Crystal & Symmetry & System & Functional & Remark & Result & lab value \\
\hline
tetragonal BaY2Ag3 & P4/mmm & - & PET-OMat-S (machine-learned potential) & - & elastic constant C44 17.54 GPa; Poisson's ratio (Hill average) 0.312; longitudinal speed of sound in a polycrystal 3.294 km/s; transverse speed of sound in a polycrystal 1.722 km/s; elastic Debye temperature 190.7 K & - \\
rhombohedral Sr2P & R-3m & - & r²SCAN+D3(BJ) & - & density of states within about 0.4 eV of the Fermi level 0.465 states/eV per atom & - \\
monoclinic CsAlTe2 & C2 & - & r2SCAN & doubtful & volume 46.3 Å³ per atom & - \\
tetragonal MgCu2GeTe4 & I-42m & - & PET-OMat-S (machine-learned potential) & - & shear modulus (Hill average) 18.47 GPa; Young's modulus (Hill average) 48.84 GPa; elastic constant C11 61.25 GPa; elastic constant C12 39.25 GPa; elastic constant C13 37.84 GPa; elastic constant C33 59.27 GPa & - \\
RbCsAg2Au2P2 & C2 & - & TM & doubtful & mean electron effective mass 0.36 electron masses & - \\
monoclinic Ca4Pd4ZnHg & C2/m & - & rev-vdW-DF2 & doubtful: it includes the strain energy of another functional's geometry & formation energy -0.69 eV per atom & - \\
trigonal GeSi5C6 & P3m1 & - & r2SCAN & - & lowest optical phonon at the zone centre (negative if imaginary) 124.7 cm⁻¹; mean lattice thermal conductivity at 300 K 217.0 W/(m K); lattice thermal conductivity across the c axis at 300 K 271.4 W/(m K); mean lattice thermal conductivity at 300 K with a single isotope of each element 273.8 W/(m K) & - \\
K2BaSrI6 & R3 & - & r2SCAN & - & mean electronic relative permittivity 2.904; long-wavelength refractive index (mean over directions) 1.704; birefringence (extraordinary less ordinary index) 0.000 & - \\
trigonal Rb2AgRhH6 & P-3m1 & -3% biaxial strain in the (0001) plane & mBEEF & - & energy relative to the unstrained cell 5.716 meV/atom; mean in-plane stress, positive in tension -1.709 GPa & - \\
orthorhombic PdPt5Ag2 & Immm & - & HSE06 & without LO-TO splitting & highest zone-center phonon frequency 217 cm⁻¹ & - \\
Cs2Al2As2S & C2/m & at 6 GPa & PBEsol & - & volume 24.7 Å³ per atom & - \\
cubic ScIrRhGa & F-43m & on the lattice of ScIrCoGa & r2SCAN & - & lowest optical phonon at the zone centre (negative if imaginary) 185.4 cm⁻¹ & - \\
trigonal Li3LaSb2 & P-3m1 & - & LAK & - & volume 24.1 Å³ per atom & - \\
FeTaO4 & F222 & - & PBEsol & - & volume 12.2 Å³ per atom & - \\
FeIr3 & P4/mmm & - & HSE06 & - & net magnetic moment 0.00 μB per atom & - \\
triclinic ZnHgIn2F10 & P-1 & - & LDA & - & calculated band gap 1.99 eV & - \\
InGa2P3 & I-4m2 & - & LDA & - & calculated smallest direct gap 0.961 eV & - \\
LuZn2In & Fm-3m & - & TM & - & formation energy -0.24 eV per atom & - \\
orthorhombic Ra2SrS3 & Immm & - & DD-PBE0 & - & calculated band gap 3.89 eV & - \\
monoclinic Ca2Ge4AsP3 & Pm & +4.5% shear strain between [010] and [001] & rVV10 & - & density of states within about 0.2 eV of the Fermi level 0.064 states/eV per atom; energy relative to the unstrained cell 6.727 meV/atom; shear stress 2.123 GPa & - \\
orthorhombic Ru5Pb3 & Cmmm & - & PBEsol & - & volume 16.7 Å³ per atom & - \\
rhombohedral BaPdAlIn & R3m & - & PET-MAD-S 1.6 (machine-learned potential) & - & formation energy -0.61 eV per atom & - \\
anatase titania & - & +1.5% uniaxial strain along [100], other dimensions held & DD-PBE0 & - & calculated smallest direct gap 3.867 eV & unstrained TiO2 (anatase, I41/amd): smallest direct gap 3.5 eV \\
fcc Ir & Fm-3m & - & PBEsol & - & resistivity at 300 K 4.3 μΩ cm & resistivity 5.26 μΩ cm (given as electrical conductivity) \\
AgHSe & Aem2 & - & rVV10 & doubtful & mean electron effective mass 0.35 electron masses & - \\
tetragonal BVO4 & I-4 & - & LDA+U & - & volume 13.2 Å³ per atom & - \\
hexagonal boron nitride & - & +1.5% shear strain between [11-20] and [1-100] & HSE06 & - & calculated smallest direct gap 5.994 eV & BN (hexagonal (layered), P63/mmc): smallest direct gap 6.42 eV (film, 300 K, photocurrent excitation spectroscopy) \\
tetragonal TaTi2Ru & P4/mmm & on the lattice of ZrTi2Ru & HISS & - & calculated band gap 0.00 eV & - \\
GaBP2 & P3m1 & -1.5% biaxial strain in the (0001) plane & revTPSS & - & energy relative to the unstrained cell 5.924 meV/atom; mean in-plane stress, positive in tension -3.850 GPa & - \\
tetragonal Ti2MoPd & P4/mmm & - & EAM (force field) & without LO-TO splitting & highest zone-center phonon frequency 243 cm⁻¹ & - \\
rhombohedral InGa4PAs4 & R3m & +1.5% biaxial strain in the (0001) plane & r²SCAN+D4 & - & energy relative to the unstrained cell 5.119 meV/atom; mean in-plane stress, positive in tension 2.307 GPa & - \\
orthorhombic niobium(IV) carbide & Cmcm & - & r2SCAN & - & density 7.006 g/cm³; mean distance to the nearest neighbour 2.172 Å; lattice constant a 3.121 Å; lattice constant b 10.27 Å; lattice constant c 3.105 Å; mean distance from the C site to its 2 nearest neighbours 2.187 Å & NbC (NaCl type, Fm-3m): density 7.85 g/cm³ (X-ray density) \\